DFT results

NbW (Pm-3m) | revPBE | D(E) averaged from about 0.2 eV below to about 0.2 eV above E_F 0.632 states/eV per atom | ⟨v_F⟩ 7.651 10⁵ m/s
GaBP2 (No. 115) | r2SCAN | calculated lowest direct bandgap 0.987 eV
Al4Pt (No. 68) | PBEsol | mean atomic volume 17.4 Å3/atom
NbRuCoAl (P4mm), -1.6% biaxial strain in the (001) plane | PBE | calculated band gap 0.00 eV
Ni7Pt2Fe2Mn (No. 47) | SCAN | net spin moment 1.36 Bohr magnetons per atom
Al2YLaO6 (No. 44), (001) plane strained biaxially by +0.5% | PBE | mean atomic volume 10.9 Å3/atom
Hf2Ti3C2N3 (No. 44), (001) in-plane biaxial strain of +2%, no out-of-plane cell relaxation | LAK | calculated band gap 0.00 eV
GaInO3 (No. 148) | PW91 | mean atomic volume 11.6 Å3/atom [observed: GaInO3 (P63/mmc): volume 11.42 Å³/atom (diffraction)]
SbTaO4 (No. 65) | PBEsol | mean atomic volume 13.4 Å3/atom [observed: SbTaO4 (Pnna): volume 13.37 Å³/atom (diffraction)]
tin dioxide (SnO2) (No. 137) | PBEsol (remark: without LO-TO splitting) | top zone-centre optical mode 703 cm^-1 [observed: SnO2 (rutile, P42/mnm): highest zone-centre phonon 779.5 cm⁻¹ (powder, 80 K, Raman spectroscopy)]
In2Pd (No. 12), constrained to the AgIn2 lattice | PBEsol | D(E) averaged from about 0.2 eV below to about 0.2 eV above E_F 0.430 states/eV per atom | ⟨v_F⟩ 8.385 10⁵ m/s
alpha-PbO2-type germania | PBE | mean atomic volume 9.7 Å3/atom [observed: GeO2 (P42/mnm): volume 9.20 Å³/atom (diffraction)]